According to BLYP+D3, a (112̄0)-oriented Al3 Ga1 Sb4 surface in R3m, No. 160 (10.9 Å thick) has an ionization potential of 4.34 eV.

At the r²SCAN level, Br on the O site (BrO) (next to 2 Ta and 1 W) in O4 Ta1 W1 in Cmmm, No. 65 (x_Br = 6.25%) (remark: doubtful: a reported test of magnetic order or of stability may not show what is said of it) shows a density of states within about 0.4 eV of the Fermi energy of 0.429 states/eV per atom.

At the rev-vdW-DF2 level, Br1 Cl5 Co2 in Amm2, No. 38 shows a mass per unit volume of 3.558 g/cm^3, a mean NN distance of 2.258 angstrom, an a-axis length of 5.653 angstrom, a unit cell dimension b of 10.26 angstrom, a lattice constant c of 6.033 angstrom and a mean Cl–neighbor distance (2 nearest neighbors) of 2.242 angstrom.

At the PET-MAD-S 1.6 (machine-learned potential) level, the (100) surface of TaNbAsP in Imm2 (11.8 Å film) shows a surface energy of 2.50 J/m2.

At the GGA-PBE level, a (010)-oriented Ir3 Pt1 surface in Pmmn, No. 59 (7.7 Å thick) (remark: doubtful: it includes the strain energy of another functional's geometry) shows a surface energy of 2.54 J/m2.

According to MACE-MPA-0 (machine-learned potential), the (11-20) surface of PbHgS2 in R3m (6.1 Å film) has a surface energy of 0.21 J/m2.

At the GGA-PBEsol level, a (110)-oriented Al1 Cu1 Ni1 Rh1 surface in Pmm2, No. 25 (4.3 Å thick) shows a density of states within about 0.2 eV of the Fermi energy of 1.006 states/eV per atom.

At the LDA level, Ti on the Sn site (TiSn) in anatase-type SnO₂ (on 1 of 10 sublattice sites) shows an a-axis length of 3.947 angstrom, a lattice constant c of 10.21 angstrom, a mean dopant-site bond length (CN = 6) of 1.963 angstrom and a ΔV_atom/V_atom of -1.560 %.

At the HSEsol level, the (100) surface of CdHgTe2 in Pmn21 (6.9 Å film) shows a theoretical smallest direct gap of 2.110 eV.

According to GGA-PBEsol, a (112̄0)-oriented WC-type TaN surface (4.4 Å thick) has an electron work function of 4.21 eV. In the lab, TaN (phase not stated) shows a work function of 4.3 eV (film, approximate, gate metal).

At the LAK level, a free-standing 2D crystal of B1 N1 in Fmm2, No. 42 (5-layer slab) shows a theoretical E_gap of 4.29 eV. In experiments on B1 N1 (hexagonal, trilayer, P63/mmc), the band gap is 6.2 eV (few layers, doped, 3 layers, 4.7 K, scanning tunnelling spectroscopy).

According to GGA-PBEsol, Hf substituting for Ti in TiVAl2O6 in R-3 (1 in 4) has a total spin moment ms of the cell of 12 μB and a highest spin magnetic moment among all atomic sites of 2.217 μB.

At the GGA-PBE level, a (100)-oriented Ca1 Si1 Sr1 surface in Pnma, No. 62 (8.1 Å thick) shows an ionization potential of 2.21 eV.

At the PET-OMAD-S (machine-learned potential) level, the neutral C vacancy (Vac_C) (next to 2 Ta and 4 V) in C3 Ta2 V1 in I4/mmm, No. 139 (30-atom supercell, referenced to the pure elements) shows an E_f of -0.19 eV.

According to optB86b-vdW, a (111)-oriented bcc W surface (7.3 Å thick) has a density of states within about 0.2 eV of the Fermi energy of 0.915 states/eV per atom.

At the PBE+D3(BJ) level, a free-standing 2D crystal of Br1 Cl1 Hf2 N2 in R3m, No. 160 (3-layer slab) (remark: doubtful) shows an ionization potential of 5.74 eV.

According to rev-vdW-DF2, a free-standing 2D crystal of alpha-GeS (1L) has a mean NN distance of 2.415 angstrom, a vertical distance between the top and bottom atoms of 2.578 angstrom, an a-axis length of 3.675 angstrom and a unit cell dimension b of 4.323 angstrom.

At the PBE+D3(BJ) level, a free-standing 2D crystal of Hf1 Se6 Sn1 Zr1 in P312, No. 149 (1L) (remark: doubtful: the gap is so narrow that the bands may be crossed or inverted) shows a theoretical E_gap of 0.12 eV.

At the revPBE level, a free-standing 2D crystal of 1T-CrTe₂ in P3̄m1, No. 164 (2-layer slab) shows a density of states within about 0.2 eV of the Fermi energy of 0.576 states/eV per atom, a spin polarization ratio near the Fermi energy of 47.95 % and a highest spin magnetic moment among all atomic sites of 2.718 μB.

According to HSE06@PBE, a free-standing 2D crystal of 4H-CdI₂ (2-layer slab) has a theoretical smallest direct gap of 3.371 eV. As measured, CdI2 (P63mc) has a smallest direct gap of 3.8 eV (at an unstated temperature, by optical reflectivity, on a single crystal).

According to GGA-PBEsol, Cd1 Pb1 Te2 in R3̄m, No. 166 has a theoretical E_gap of 0.00 eV.

According to r²SCAN, a free-standing 2D crystal of α-GeSe (2-layer slab) has an ionization potential of 4.69 eV. As measured, GeSe (orthorhombic layered, Pnma) has an ionisation energy of 5.48 eV (XPS).

At the GGA-PBE level, a (001)-oriented Ge surface in P4₃2₁2, No. 96 (3.6-Å-thick slab passivated with hydrogen) shows a slab thickness between the outermost non-H nuclei of 3.986 angstrom and a d_min (non-H atoms only) of 2.474 angstrom.

According to r²SCAN, Ga on the Sn site (GaSn) (site 4 of 7) in Si7 Sn9 in Cm, No. 8 (x_Ga = 5.56%) has an a-axis length of 8.555 angstrom, a unit cell dimension b of 8.511 angstrom, a lattice constant c of 12.14 angstrom, a mean dopant-site bond length (CN = 4) of 2.475 angstrom and a ΔV_atom/V_atom of -1.468 %.

According to GGA-PBEsol, Mg2Zn2SiGeS8 in C2/m has a shear modulus (VRH average) of 25.29 GPa, a modulus of elasticity (Hill average) of 68.40 GPa, a maximum phonon frequency at Γ (simulation cell) of 418.8 cm⁻¹, a mixing enthalpy with respect to Imma MgZnGeS₄ and Imma MgZnSiS₄ of -0.064 meV atom⁻¹, a ν_VRH of 0.352 and a speed of sound (longitudinal, polycrystalline) of 5.748 km s⁻¹.

At the MACE-MPA-0+D3(BJ) (machine-learned potential) level, monoclinic KH2N in P21/m shows a formation enthalpy of -0.53 eV/atom. In experiments on it, the formation enthalpy is -28.3 kcal/mol (298 K).

According to GLLB-SC, a sheet of ZrI2 in Pmn21 (1 layer) has a theoretical E_gap of 0.87 eV. Experimentally, bulk ZrI2 (β (WTe2 type), Pmn21) has a band gap of 0.1 eV (approximate, electrical).

At the RPBE level, a neutral O vacancy (site 3 of 5) in Si5P6O25 in R-3 (36-atom cell, from the pure elements) shows an E_f of 4.39 eV.

According to r²SCAN, As substituting for Ge (site 3 of 3) in Pd4GeSi in P-6 (1 in 6) (remark: doubtful: it includes the strain energy of another functional's geometry) has a substitution energy E_sub of 0.29 eV.

According to GGA-PBEsol, Zn on the Li site (ZnLi) (site 1 of 2) in F5 Li4 Na1 in I4/mmm, No. 139 (on 1 of 20 sublattice sites) has an a-axis length of 3.006 angstrom, a lattice constant c of 21.04 angstrom, a mean dopant-site bond length (CN = 6) of 2.260 angstrom and a ΔV_atom/V_atom of 4.019 %.

According to PBE+D3(BJ), β-GaSe in P63/mmc has a theoretical smallest direct gap of 0.846 eV. Experimentally, it has a smallest direct gap of 1.97 eV (powder, diffuse reflectance).

At the MACE-MPA-0 (machine-learned potential) level, Pt1 Y1 Zn1 in I4mm, No. 107 shows a bulk modulus K of 92 GPa.